Calculated properties

Within r²SCAN+U, CrGeO$_4$ (I4$_1$md, #109) is found to have a volume per atom of 9.4 A^3/atom.
LiOsBr2F4 (I4/m, tetragonal) was studied in r2SCAN meta-GGA, where its volume per atom equals 19.8 A^3/atom.
Within r2SCAN meta-GGA, TlGa2ClF6 (Pc, monoclinic) is found to have a volume per atom of 15.2 A^3/atom.
Li5Mn6N6 (I4/mmm) was studied in r2SCAN meta-GGA, where its volume per atom equals 11.5 A^3/atom.
Ge$_3$As$_2$Te$_3$ (Cm, #8) was studied in r²SCAN+rVV10, where its volume per atom equals 25.6 A^3/atom.
Within r²SCAN+U, Fe3Cr3O8 (R-3m) is found to have a volume per atom of 10.6 A^3/atom.
Ca8YFe (P-3m1) was studied in r2SCAN meta-GGA, where its volume per atom equals 39.0 A^3/atom.
Within r2SCAN meta-GGA, Mn2Co4InSb (P4/mmm) is found to have a volume per atom of 13.2 A^3/atom.
Na2RhGeO6 (R3) was studied in r2SCAN meta-GGA, where its volume per atom equals 11.8 A^3/atom.
OsIF5 (C2/m) was studied in r2SCAN meta-GGA, where its volume per atom equals 19.2 A^3/atom.
Within r2SCAN meta-GGA, Cr$_2$MgB$_6$ (Immm, #71) is found to have a volume per atom of 8.8 A^3/atom.
Ba2CoSbO6 (I4/mmm) was studied in r2SCAN meta-GGA, where its volume per atom equals 13.4 A^3/atom.
Within r2SCAN meta-GGA, RbAg3HgS2 (P-3m1) is found to have a volume per atom of 30.1 A^3/atom.
Within vdW-DF-cx, SmNaS$_2$ (P-3m1, #164) is found to have a volume per atom of 24.0 A^3/atom.
Within r²SCAN+rVV10, SO$_3$ (sulfuric anhydride) (Ama2, #40) is found to have a volume per atom of 12.6 A^3/atom. When SO3 (Pna21) is measured, the volume is 14.49 Å³/atom (diffraction).
AuRbO$_2$ (Pmn2$_1$, #31) was studied in r²SCANh, where its volume per atom equals 16.7 A^3/atom. Experiment gives AuRbO2 (Cmcm) a volume of 20.89 Å³/atom (diffraction).
Within r²SCAN+U, CrMnCoO$_4$ (Imma, #74) is found to have a volume per atom of 10.3 A^3/atom.
LaBa$_3$Te$_5$ (P6$_3$/mcm, #193) was studied in DFT (PBE), where its volume per atom equals 37.7 A^3/atom.
CrTi$_2$H$_6$ (P-3m1, #164) was studied in DFT (PBE), where its volume per atom equals 6.8 A^3/atom.
TiCr$_2$O$_5$ (Cc, #9) was studied in r²SCAN+rVV10, where its volume per atom equals 10.1 A^3/atom.
Q-phase sodium niobium oxide was studied in DFT (PBE), where its volume per atom equals 12.3 A^3/atom. Experiment gives it a volume of 12.28 Å³/atom (diffraction).
Within r2SCAN meta-GGA, In$_2$RhLa (Cmcm, #63) is found to have a volume per atom of 23.2 A^3/atom. In the lab, it shows a volume of 22.85 Å³/atom (diffraction).
K4CuO2Br2 (Ibam) was studied in r²SCAN+rVV10, where its volume per atom equals 25.8 A^3/atom.
Li$_8$Sb$_2$O$_{10}$ (Pc, #7) was studied in r2SCAN meta-GGA, where its volume per atom equals 9.2 A^3/atom.